Calculated properties

According to PET-OMAD-S (machine-learned potential), AgHg2InSe2S2 (No. 1) has a V/N of 26.2 Å³ per atom.
At the MEAM (force field) level, B20 PtAl (P213) (-2.4% uniaxial strain along [001]) shows a V/N of 14.4 Å³ per atom.
According to PBEsol, MgCdZn5O7 (No. 160) (pressurized to 7.5 GPa) has a V/N of 11.8 Å³ per atom.
At the PET-OMat-S (machine-learned potential) level, RuAuP (No. 216) shows a V/N of 15.7 Å³ per atom.
At the PBEsol level, In5N4P (No. 160) (under uniaxial strain of -1% in the [11-20] direction) shows a V/N of 17.1 Å³ per atom.
At the LDA level, Ag3HgSe2 (No. 155) shows a V/N of 20.9 Å³ per atom.
At the PBEsol level, WOs3 (No. 59) shows a V/N of 14.3 Å³ per atom.
According to PBEsol, BaMn2Ge2 (No. 139) ((001) biaxial strain, ε = +2%) has a V/N of 20.4 Å³ per atom.
According to r²SCAN-L, SnSe (No. 194) has a V/N of 28.0 Å³ per atom. Measurements on SnSe (Fm-3m) find a volume of 27.27 Å³/atom (diffraction).
At the r2SCAN level, BiAlF6 (No. 148) shows a V/N of 13.7 Å³ per atom.
At the HSE06 level, chalcopyrite AgAlTe2 ((100) biaxial strain, ε = -1.5%) shows a V/N of 30.4 Å³ per atom. When unstrained AgAlTe2 (I-42d) is measured, the volume is 29.31 Å³/atom (diffraction).
According to PET-OMat-S (machine-learned potential), La2RhPt3Sn4 (No. 115) (pressurized to 4 GPa) has a V/N of 22.0 Å³ per atom.
At the PBEsol level, Ti3ZrBi2P2 (No. 156) shows a V/N of 19.0 Å³ per atom.
At the PET-OMAD-S (machine-learned potential) level, In3Ga3P2As4 (No. 156) ((11-20) biaxial strain, ε = +2.4%) shows a V/N of 25.4 Å³ per atom.
According to SevenNet-0 (machine-learned potential), CaO (No. 221) has a V/N of 12.7 Å³ per atom. Experimentally, CaO (Fm-3m) has a volume of 13.92 Å³/atom (298 K, diffraction).
At the r2SCAN level, PbZrO3 (No. 11) (under uniaxial strain of +1.2% in the [010] direction) shows a V/N of 14.1 Å³ per atom. When unstrained PbZrO3 (Pbam) is measured, the volume is 14.25 Å³/atom (300 K, diffraction).
According to PET-MAD-S 1.6 (machine-learned potential), In6P3NSb2 (No. 156) has a V/N of 26.6 Å³ per atom.
At the MACE-MPA-0 (machine-learned potential) level, BaSc2Al2O7 (No. 176) (pressurized to 4.5 GPa) shows a V/N of 13.4 Å³ per atom.
According to r2SCAN, Sc2IrNi2Pt (No. 12) has a V/N of 15.1 Å³ per atom.
At the HSE06 level, LaYO3 (No. 74) ((100) biaxial strain, ε = -1%) shows a V/N of 15.2 Å³ per atom.
At the PET-OMat-S (machine-learned potential) level, PdTe5 (No. 12) ((001) biaxial strain, ε = -2%) shows a V/N of 29.0 Å³ per atom.
According to r2SCAN, RuPd4PtSi3 (No. 38) has a V/N of 14.2 Å³ per atom.
According to r²SCAN+D3(BJ), NbW3Se6Te2 (No. 187) (under uniaxial strain of +0.8% in the [1-100] direction) has a V/N of 22.0 Å³ per atom.
According to r2SCAN, Ti5Al6 (No. 65) has a V/N of 16.2 Å³ per atom.